Calculations on BAlAsSb in Cm with PET-OMat-S (machine-learned potential) yield a volume of 21.3 Å³ per atom.

Calculations on ordered AlP0.5Sb0.5 (11-20) in R3m (d_slab = 8.3 Å) with DFT-PBE yield a theoretical smallest direct gap of 1.241 eV.

In experiments on ZnO (P63mc), the volume is 11.80 Å³/atom (diffraction). Calculations on rock-salt ZnO with DFT-r2SCAN yield a volume of 9.8 Å³ per atom.

Calculations on neutral hydrogen at an interstitial site in nickel boride Ni2B in I4/mcm (24-site supercell) with DFT-PBE yield a density of states within about 0.4 eV of the Fermi level of 0.569 states/eV per atom.

With GFN1-xTB (tight binding), we obtain for a neutral phosphorus-on-boron antisite (3-fold site) in B2NP in P3m1 (36-site supercell) a theoretical widest gap near the Fermi level of 0.652 eV and a theoretical gap between filled and empty levels of 0.353 eV.

With DFT-PBE, we obtain for Ga2NAs (11-20) in P3m1 (d_slab = 7.1 Å) an electron affinity of 4.22 eV.

With DFT-PBEsol, we obtain for a film, in (111) orientation, of Ce-Al compound CeAl3 (~10 Å thick, outermost Ce replaced by Y) a theoretical band gap of 0.00 eV.

With DFT-PBE, we obtain for S substituting for I (site 1 of 2) in Sc8P3I3 in P-1 (1 in 6) a density of states within about 0.4 eV of the Fermi level of 0.724 states/eV per atom.

Calculations on the nickel arsenide NiAs in Cm with DFT-r2SCAN yield a density of states within about 0.4 eV of the Fermi level of 0.486 states/eV per atom.

With B3LYP, we obtain for the neutral oxygen vacancy in Sc2O2S in P63/mmc (30-site supercell) a theoretical gap between filled and empty levels of 1.826 eV.

With DFT-PBE, we obtain for NaLiTa2O6 in R3 a hole mass (harmonic mean over directions) of 2.695 m_e and an energy of mixing from LiTaO3 and NaTaO3 in the R3c structure of 18.5 meV/atom.

Calculations on the (11-20) surface of ZnSiN2 in R-3m (7.1 Å film) with DFT (LDA) yield an ionization potential of 4.73 eV.

Calculations on the (100) surface of Ba2Ca5 in C2/m (19.7 Å film) with DFT (LDA) yield a work function of 1.37 eV.

With DFT-PBEsol, we obtain for the magnesium cadmium mercury telluride Mg2CdHg3Te6 in C2 a volume of 34.1 Å³ per atom.

With DFT-PBE, we obtain for a neutral aluminum-on-iridium antisite in B2 AlIr in Pm-3m (32-site supercell) (remark: doubtful) a density of states within about 0.4 eV of the Fermi level of 0.256 states/eV per atom.

Calculations on antimony substituting for germanium in melilite-type Ba2ZnGe2O7 (site fraction 1/4) with HSE06@PBE yield a theoretical widest gap near the Fermi level of 2.238 eV, a theoretical gap between filled and empty levels of 1.463 eV, a net spin moment of the cell of 1 μB and a largest spin moment on one atom of 0.143 μB.